Simulation summary

Ga<sub>2</sub>In<sub>2</sub>AlN<sub>5</sub> (gallium indium aluminum nitride) (R-3m) was studied in MACE-MPA-0 (machine-learned potential), where its formation energy per atom equals -0.09 eV per atom. Within BEEF-vdW, Cd3Mg3S5Te (P3m1) (remark: doubtful: the gap is so narrow that the bands may be inverted) is found to have a hole eff. mass (directional harmonic avg.) of 0.267 m_e. Br<sub>4</sub>ClIZr<sub>2</sub> (Pm) was studied in r2SCAN+D3(BJ), where its calculated lowest direct bandgap equals 0.447 eV. Within PBEsol+U, In<sub>2</sub>MnHgF<sub>6</sub> (indium manganese mercury fluoride) (Fm-3m) (remark: doubtful) is found to have a lowest ω<sub>opt</sub>(Γ) (< 0 if imaginary) of -100.1 cm-1. NaAu<sub>3</sub>ZrSe<sub>4</sub> (sodium gold zirconium selenide) (P-43m) was studied in PET-OMat-S+D3(BJ) (machine-learned potential), where its formation energy per atom equals -0.54 eV per atom. Within vdW-DF2, Ca<sub>2</sub>LaTaO<sub>6</sub> (calcium lanthanum tantalum oxide) (C2/m) is found to have a m<sub>e</sub>* of 0.89 m_e. Mg3Hf5ZrIn3 (P-1) was studied in DFT (LDA), where its calculated band gap equals 0.00 eV. Ba<sub>2</sub>Sn<sub>3</sub>O<sub>8</sub> (barium tin oxide) (C2/m) (-1.5% (001) biaxial strain) was studied in rigid-ion Morse (force field) (remark: without LO-TO splitting), where its highest phonon wavenumber at q = 0 (without LO–TO splitting) equals 747 cm-1. Within DFT-r2SCAN, SrSe<sub>4</sub> (strontium selenide) (C2/c) is found to have a calculated lowest direct bandgap of 1.076 eV. As measured, ZnSe (F-43m) has a density of 5.27 g/cm³ (Irtran 4). Within DFT-r2SCAN, ZnSe (zinc selenide) (P6<sub>3</sub>/mmc) is found to have a mass per unit volume of 6.321 g cm⁻³, a mean nearest-neighbour distance of 2.667 Å, a lattice parameter along the a axis of 3.780 Å, a cell length c of 6.129 Å and a minimum pair distance r<sub>min</sub> around Zn sites of 2.667 Å. Within DFT-HSE06, Ti2W2Co2CuPt (Fmmm) is found to have a near-Fermi-level density of states (DOS, window half-width ≈ 0.4 eV) of 0.611 states/eV per atom, a Voigt–Reuss–Hill shear modulus of 94.16 GPa, a Young's modulus E in the Hill approximation of 249.1 GPa, a highest zone-center phonon frequency of the computed cell of 333.0 cm-1, a TiWCoPt–TiWCoCu mixing energy (Pmmm endmembers as reference) of 11.16 meV/atom and a Poisson's ratio (Hill) of 0.323. Au<sub>2</sub>AgCu intermetallic (Immm) was studied in DFT-PBEsol, where its volume equals 15.6 A^3/atom. Within DD-RSH-CAM, Ba<sub>4</sub>GeS<sub>4</sub>Se<sub>4</sub>Si (Pm) is found to have a calculated lowest direct bandgap of 3.894 eV. Ba<sub>2</sub>HfTaO<sub>6</sub> (barium hafnium tantalum oxide) (Fm-3m) was studied in DFT-PBEsol, where its calculated band gap equals 0.00 eV. Within DFT-PBEsol, PbZnO<sub>2</sub> (lead zinc oxide) (Pnma) (pressure: 8 GPa) is found to have a lowest ω<sub>opt</sub>(Γ) (< 0 if imaginary) of 39.99 cm-1, a direction-averaged optical dielectric constant of 7.774 and a long-wavelength index of refraction (isotropic average) of 2.788. Within DFT-PBEsol, LaY3Pd4O10 (Pm) is found to have a calculated lowest direct bandgap of 1.407 eV. When unstrained TaV2 (Fd-3m) is measured, the volume is 15.29 Å³/atom (diffraction). Within DFT-r2SCAN, C15 TaV<sub>2</sub> (-3% uniaxial deformation along [110]) is found to have a volume of 14.8 A^3/atom. Within SevenNet-l3i5 (machine-learned potential), MgSn<sub>2</sub>O<sub>3</sub> (magnesium tin oxide) (Pmm2) is found to have a volume of 19.2 A^3/atom. Rb<sub>2</sub>AuCl (rubidium gold chloride) (Cmcm) was studied in PET-OMAD-S (machine-learned potential), where its formation energy per atom equals -1.04 eV per atom. MgCdZn<sub>3</sub>Te<sub>5</sub> (magnesium cadmium zinc telluride) (R3m) was studied in DFT (LDA) (remark: doubtful: it includes the strain energy of another functional's geometry), where its formation energy per atom equals -0.44 eV per atom. When unstrained AlCuO2 (R-3m) is measured, a = 2.863, c = 16.979 Å (diffraction). When unstrained AlCuO2 (delafossite, R-3m) is measured, the density is 5.06 g/cm³. 3R-AlCuO<sub>2</sub> (-1% uniaxial deformation along [0001]) was studied in DFT-r2SCAN, where its lattice parameter along the a axis equals 2.850 Å, its cell length c equals 16.80 Å, its mass per unit volume equals 5.165 g cm⁻³, its mean nearest-neighbour distance equals 1.862 Å, its d<sub>min</sub>(Cu–first shell) equals 1.850 Å and its longest Cu–X distance (X = first-shell neighbor) equals 1.850 Å. Pb<sub>2</sub>AlTaO<sub>6</sub> (lead aluminum tantalum oxide) (Fm-3m) (-2% (001) biaxial strain) was studied in DFT-HSE06, where its calculated band gap equals 3.56 eV. Sc2AlN3 (I4/mmm) was studied in DFT-HSE06, where its calculated lowest direct bandgap equals 1.480 eV. YRu<sub>2</sub>Ge<sub>2</sub> (yttrium ruthenium germanide) (I4/mmm) (lattice parameters set to CaRu<sub>2</sub>Ge<sub>2</sub> values) was studied in DFT-HSE06 (remark: without LO-TO splitting), where its highest phonon wavenumber at q = 0 (without LO–TO splitting) equals 294 cm-1. Zr<sub>2</sub>RuHg intermetallic (P4/mmm) was studied in DFT-PBEsol, where its Debye temperature from elastic constants equals 255.9 K. Within MGGAC, BAlIn2N3P (Amm2) (remark: doubtful) is found to have a hole eff. mass (directional harmonic avg.) of 0.557 m_e. Within HSE03, Nb<sub>2</sub>Cr<sub>3</sub>Co intermetallic (R-3m) is found to have a near-Fermi-level density of states (DOS, window half-width ≈ 0.2 eV) of 0.870 states/eV per atom. Within DFT-r2SCAN, Hf<sub>2</sub>FeCu intermetallic (Fm-3m) is found to have a near-Fermi-level density of states (DOS, window half-width ≈ 0.2 eV) of 0.661 states/eV per atom, a ⟨v<sub>F</sub>⟩ of 3.905 10⁵ m/s, a spin polarization P close to the Fermi level of -4.95 % and a highest spin moment of any atom of 1.528 μ_B. Within DFT (LDA), N (P-1) (pressure: 2 GPa) is found to have a lowest ω<sub>opt</sub>(Γ) (< 0 if imaginary) of 115.8 cm-1. Within PET-OMAD-S+D3(BJ) (machine-learned potential), Hf<sub>2</sub>S<sub>2</sub>Se<sub>4</sub>Sn (P3m1) (-1.5% (0001) biaxial strain) (remark: without LO-TO splitting) is found to have a highest phonon wavenumber at q = 0 (without LO–TO splitting) of 338 cm-1. Experiment gives Sc2RuIn (P4/mmm) at ambient pressure a volume of 19.23 Å³/atom (293 K, diffraction). Within PET-OMAD-S (machine-learned potential), Sc<sub>2</sub>RuIn intermetallic (P4/mmm) (pressure: 1 GPa) is found to have a volume of 18.5 A^3/atom. Within PBEsol+D3(BJ), O<sub>4</sub>SiZn<sub>2</sub> (Cmmm) (remark: doubtful) is found to have a hole eff. mass (directional harmonic avg.) of 1.140 m_e.